Calculated properties

| Compound | Symmetry | Case | Functional | Remark | Result | measured |
|---|---|---|---|---|---|---|
| O2Zr3 | No. 167 | - | WC | - | N(E) within ~0.4 eV of E_F 0.321 states/eV per atom | - |
| O6PrSbSr2 | No. 14 | Rb atom occupying a Sr lattice site (Rb(Sr)), 25% Rb | HLE16 | - | total spin moment per cell 3 μB; largest on-site spin moment 1.955 μB | - |
| Ag2AlCuSe4 | No. 82 | neutral O interstitial defect (O(i)), 32-atom cell | PBEsol | - | N(E) within ~0.4 eV of E_F 0.593 states/eV per atom | - |
| K2SiH6 | P-3m1 | - | PET-OMAD-S (machine-learned potential) | without LO-TO splitting | highest optical phonon frequency at Γ 1746 1/cm | K2SiH6 (Fm-3m): highest zone-centre phonon 1739 cm⁻¹ (powder, Raman) |
| Ta6Mo5Co | Immm | - | HSE12 | - | calculated E_g 0.00 eV | - |
| Co4Pd | No. 166 | (10-11)-oriented surface, 6.6 Å film | optB88-vdW | - | N(E) within ~0.2 eV of E_F 1.150 states/eV per atom; spin polarisation in the vicinity of the Fermi level -72.61 %; largest on-site spin moment 1.952 μB | - |
| hexagonal LiO | P63/mmc | W substituting for Li (site 2 of 2), 1 in 16 | TASK | doubtful | total spin moment per cell 0.480 μB; largest on-site spin moment 0.233 μB | - |
| Ni3O6Pt | No. 146 | - | r2SCAN | - | lattice parameter along the a axis 4.992 Å; c-axis length 13.49 Å | - |